Calculations on Ni2Ge (space group P63/mmc) (at 6 GPa) with PBEsol yield an a-axis lattice constant of 3.941 angstrom, a c of 4.957 angstrom, a density of 9.464 g/cc and an average nearest-neighbour interatomic distance of 2.343 angstrom. As measured, Ni2Ge (NiAs type, P63/mmc) at ambient pressure has a = 3.96 Å.

Calculations on Cd5S2Se8Zn5 (space group No. 8) with PBE yield an a-axis lattice constant of 34.29 angstrom, a cell parameter along the b axis of 4.167 angstrom, a c of 7.248 angstrom, a density of 5.094 g/cc, an average nearest-neighbour interatomic distance of 2.508 angstrom and an interaxial angle β in the conventional cell of 93.87 °.

With PBE, we obtain for monoclinic C2Sr ([001] axis strained uniaxially by -2%) an a-axis lattice constant of 7.074 angstrom, a cell parameter along the b axis of 4.505 angstrom, a c of 7.736 angstrom, a density of 3.165 g/cc, an average nearest-neighbour interatomic distance of 1.761 angstrom and a shortest Sr–neighbor distance in the first coordination shell of 2.761 angstrom. As measured, C2Sr (C2/c) has a = 7.045, b = 4.468, c = 7.684 Å (powder X-ray diffraction, on the paper's own axes). As measured, unstrained C2Sr (I4/mmm) has a density of 3.26 g/cm³ (X-ray density).

With PBEsol, we obtain for AlAsClCu (space group No. 160) an a-axis lattice constant of 3.954 angstrom, a c of 18.85 angstrom, a density of 3.921 g/cc, an average nearest-neighbour interatomic distance of 2.327 angstrom, a shortest Al–neighbor distance in the first coordination shell of 2.347 angstrom and a distance from aluminum to the furthest atom in its first coordination sphere of 2.397 angstrom.

Calculations on C2Ti3 (space group No. 160) ((0001) in-plane biaxial strain of +2%) with PBE yield an a-axis lattice constant of 3.154 angstrom, a c of 21.83 angstrom, a density of 4.439 g/cc, an average nearest-neighbour interatomic distance of 2.116 angstrom, a shortest Ti–neighbor distance in the first coordination shell of 2.076 angstrom and a distance from titanium to the furthest atom in its first coordination sphere of 2.241 angstrom.

Calculations on CdGeMn2O5 (space group No. 129) with PBE+U yield an a-axis lattice constant of 6.850 angstrom and a c of 5.056 angstrom.

Calculations on OsRuAs4 (space group P2/m) (-0.75% uniaxial strain along [001]) with PBE yield an a-axis lattice constant of 5.492 angstrom, a cell parameter along the b axis of 3.031 angstrom, a c of 6.199 angstrom, a density of 9.511 g/cc, an average nearest-neighbour interatomic distance of 2.454 angstrom and a shortest As–neighbor distance in the first coordination shell of 2.451 angstrom.

With PBEsol, we obtain for Ge2LaRu2 (space group No. 139) ((110) in-plane biaxial strain of +2%) an a-axis lattice constant of 4.288 angstrom, a c of 10.25 angstrom, a density of 8.570 g/cc, an average nearest-neighbour interatomic distance of 2.611 angstrom, a shortest La–neighbor distance in the first coordination shell of 3.296 angstrom and a distance from lanthanum to the furthest atom in its first coordination sphere of 3.728 angstrom. As measured, unstrained Ge2LaRu2 (I4/mmm) has a = 4.314, c = 10.129 Å (polycrystal, X-ray diffraction).

With PBE, we obtain for Cd2SSe (space group No. 115) ((110) in-plane biaxial strain of +3%) an a-axis lattice constant of 4.266 angstrom, a c of 12.48 angstrom, a density of 4.923 g/cc, an average nearest-neighbour interatomic distance of 2.632 angstrom, a shortest S–neighbor distance in the first coordination shell of 2.598 angstrom and a distance from sulfur to the furthest atom in its first coordination sphere of 2.600 angstrom.

Calculations on Nb2Se3Te (space group No. 156) ((0001) in-plane biaxial strain of -2%) with PBE+D3(BJ) yield an a-axis lattice constant of 3.403 angstrom, a c of 12.58 angstrom, a density of 7.244 g/cc, an average nearest-neighbour interatomic distance of 2.613 angstrom, a shortest Nb–neighbor distance in the first coordination shell of 2.570 angstrom and a distance from niobium to the furthest atom in its first coordination sphere of 2.778 angstrom.

Calculations on Cr2Ni3O8 (space group No. 64) with PBE+U yield an a-axis lattice constant of 5.982 angstrom, a cell parameter along the b axis of 11.47 angstrom and a c of 8.269 angstrom.

Calculations on TiAuPdSn (space group F-43m) (at 15 GPa) with PBEsol yield an a-axis lattice constant of 6.319 angstrom, a density of 12.37 g/cc, an average nearest-neighbour interatomic distance of 2.736 angstrom and an average distance from the Au site to its 8 nearest neighbors of 2.736 angstrom.

With PBEsol, we obtain for alpha-GeTe (space group No. 160) ([11-20] axis strained uniaxially by +0.5%) an a-axis lattice constant of 4.164 angstrom, a c of 10.45 angstrom, a density of 6.338 g/cc, an average nearest-neighbour interatomic distance of 2.828 angstrom, a shortest Ge–neighbor distance in the first coordination shell of 2.828 angstrom and a distance from germanium to the furthest atom in its first coordination sphere of 3.125 angstrom. Experimentally, unstrained GeTe (R3m) has a density of 6.14 g/cm³. Experimentally, unstrained GeTe (rhombohedral distorted rocksalt, R3m) has a = 4.165, c = 10.67 Å (309 K, hexagonal setting, neutron powder diffraction).

With PBE, we obtain for AgCrSe2 (space group No. 160) ((0001) in-plane biaxial strain of -0.5%) an a-axis lattice constant of 3.736 angstrom, a c of 21.16 angstrom, a density of 6.188 g/cc, an average nearest-neighbour interatomic distance of 2.544 angstrom, a shortest Cr–neighbor distance in the first coordination shell of 2.525 angstrom and a distance from chromium to the furthest atom in its first coordination sphere of 2.577 angstrom. Measurements on unstrained AgCrSe2 (layered R3m, ordered Ag) find a = 3.684, c = 21.238 Å (powder, 300 K, hexagonal setting, X-ray diffraction).

With PBEsol, we obtain for Li2NbO7SrTa (space group No. 123) an a-axis lattice constant of 3.947 angstrom, a c of 18.08 angstrom, a density of 5.746 g/cc and an average nearest-neighbour interatomic distance of 2.029 angstrom.

Calculations on monoclinic HfO2 (space group No. 14) ((001) in-plane biaxial strain of +3%) with PBEsol yield an a-axis lattice constant of 5.252 angstrom, a cell parameter along the b axis of 5.330 angstrom, a c of 5.154 angstrom, a density of 9.863 g/cc, an average nearest-neighbour interatomic distance of 2.112 angstrom and a shortest Hf–neighbor distance in the first coordination shell of 2.082 angstrom. As measured, HfO2 (P21/c) has a = 5.117, b = 5.175, c = 5.291 Å (on the paper's own axes). As measured, unstrained HfO2 (monoclinic, baddeleyite type, P21/c) has a density of 10.108 g/cm³ (298 K, X-ray density).